Q: What does r²SCAN+rVV10 give for W2SiP (space group P4mm, No. 99)?
A: The density of states within about 0.2 eV of the Fermi level is 0.264 states/eV per atom and the mean Fermi velocity is 6.449 10⁵ m/s.

Task: estimate the HSE result for BaAu2SiTe3Se (space group Cm, No. 8).
Answer: energy of formation -0.61 eV/atom

Task: estimate the MACE-MPA-0 (machine-learned potential) result for La4Au2Zn5Ag (space group Fmm2, No. 42).
Answer: volume 23.8 Å³/atom

Q: What does AM05 give for Sr2LuBiO6 (space group C2/m, No. 12)?
A: The mean electron mass is 0.44 m_e.

Task: estimate the DFT-LDA result for zircon-type bismuth orthovanadate.
Answer: calculated smallest direct gap 2.456 eV

Task: estimate the r²SCAN+SOC result for BaGe2Sn3 (space group P6/mmm, No. 191).
Answer: energy of formation -0.08 eV/atom

Q: What does GGA-PBEsol give for CsLuSe2 (space group P-3m1, No. 164)?
A: The calculated smallest direct gap is 1.815 eV.

Q: What does CHGNet 0.3.0+D3(BJ) (machine-learned potential) give for 2H-zinc(II) sulfide?
A: The volume is 19.5 Å³/atom.
When it is measured, the volume is 19.81 Å³/atom (diffraction).

Q: What does PET-OMat-S (machine-learned potential) give for Ir7Cu (space group Fm-3m, No. 225)?
A: The bulk modulus is 299 GPa.

Task: estimate the PET-OMat-S (machine-learned potential) result for Ta2C (ditantalum carbide) (space group P-31m, No. 162).
Answer: volume 14.0 Å³/atom
Measurements on Ta2C (P-3m1) find a volume of 13.77 Å³/atom (293 K, diffraction).

Task: estimate the HSE result for Hg5S2Te3 (space group Imm2) (on the lattice of Cd5S2Te3).
Answer: calculated band gap 0.00 eV

Q: What does SevenNet-0 (machine-learned potential) give for Li2TlAsO4 (space group I-42m)?
A: The lowest optical phonon at the zone centre (negative if imaginary) is 59.76 cm⁻¹.

Q: What does BLYP give for MgYIr2Ga2 (space group P-3m1, No. 164)?
A: The volume is 19.0 Å³/atom.

Task: estimate the vdW-DF3-opt2 result for RuO4 (space group I-42m) (at 1.5 GPa).
Answer: lowest optical phonon at the zone centre (negative if imaginary) 118.5 cm⁻¹

Task: estimate the r²SCAN result for Zr5Zn (space group P-62m, No. 189).
Answer: elastic constant C33 166.6 GPa, elastic constant C44 42.09 GPa, Poisson's ratio (Hill average) 0.293, longitudinal speed of sound in a polycrystal 4.801 km/s, transverse speed of sound in a polycrystal 2.598 km/s and elastic Debye temperature 308.9 K

Task: estimate the GGA-PBEsol result for Ti10CdIn (space group C2/m, No. 12).
Answer: bulk modulus 115 GPa

Q: What does GGA-PBEsol give for Cu3Pt (space group Pm-3m)?
A: The density of states within about 0.4 eV of the Fermi level is 0.486 states/eV per atom and the highest zone-centre vibration of the computed cell is 254.9 cm⁻¹.

Task: estimate the SCAN result for K4Li4SeSTe2 (space group I4mm, No. 107) (remark: doubtful: it includes the strain energy of another functional's geometry).
Answer: energy of mixing from K2Li2SeTe and K2Li2STe in the P4mm structure 0.060 meV/atom

Task: estimate the r²SCAN result for In2BP2Sb (space group P3m1, No. 156).
Answer: energy of formation 0.26 eV/atom

Task: estimate the HSE12 result for chalcopyrite CuBSe2 (space group I-42d).
Answer: calculated smallest direct gap 2.724 eV

Task: estimate the r²SCAN result for ScNb2Zn6 (space group P6/mmm, No. 191).
Answer: density of states within about 0.2 eV of the Fermi level 0.585 states/eV per atom

Task: estimate the GGA-PBEsol result for CoNi2IrAl4 (space group Pmmm).
Answer: volume 12.1 Å³/atom

Q: What does r²SCAN+D3(BJ)-ATM give for SrZrO3 (strontium zirconium oxide) (space group C2/m, No. 12)?
A: The mean electronic relative permittivity is 3.757 and the long-wavelength refractive index (mean over directions) is 1.938.

Task: estimate the vdW-DF3-opt2 result for BaAs3 (space group C2/m).
Answer: density of states within about 0.2 eV of the Fermi level 0.126 states/eV per atom

Q: What does r²SCAN give for Hf3Si2 (space group P4/mbm, No. 127) ((001) biaxial strain, ε = -1%)?
A: The density of states within about 0.2 eV of the Fermi level is 0.610 states/eV per atom, the energy relative to the unstrained cell is 3.509 meV/atom and the mean in-plane stress, positive in tension is -3.210 GPa.

Task: estimate the GGA-PBEsol result for AgCuIn2S4 (space group I-4, No. 82) (remark: without LO-TO splitting).
Answer: top optical phonon 315 cm-1

Q: What does r²SCAN give for Ga3AlN2P2 (space group Cmm2, No. 35)?
A: The energy of formation is -0.47 eV/atom.

Q: What does TASK give for Cd2ZnS2Te (space group P3m1, No. 156)?
A: The calculated smallest direct gap is 0.956 eV.

Q: What does AM05 give for chalcopyrite MgSiP2 (space group I-42d)?
A: The volume is 21.1 Å³/atom.
In experiments on it, the volume is 20.65 Å³/atom (diffraction).

Task: estimate the MACE-MPA-0 (machine-learned potential) result for AgSn4 (space group Ccce, No. 68).
Answer: volume 26.4 Å³/atom

Q: What does GGA-PBEsol give for WNi3 (space group P63/mmc)?
A: The lowest optical phonon at the zone centre (negative if imaginary) is 99.91 cm⁻¹, the resistivity from phonons at 300 K (in the basal plane) is 28.22 μΩ cm, the resistivity from phonons at 300 K (along c) is 73.26 μΩ cm, the electron-phonon coupling constant λ is 0.379 and the electrons' mean free path at 300 K is 4.536 nm.

Task: estimate the r²SCAN result for ZnScAlSe3Te (space group P1, No. 1).
Answer: mean electron mass 0.56 m_e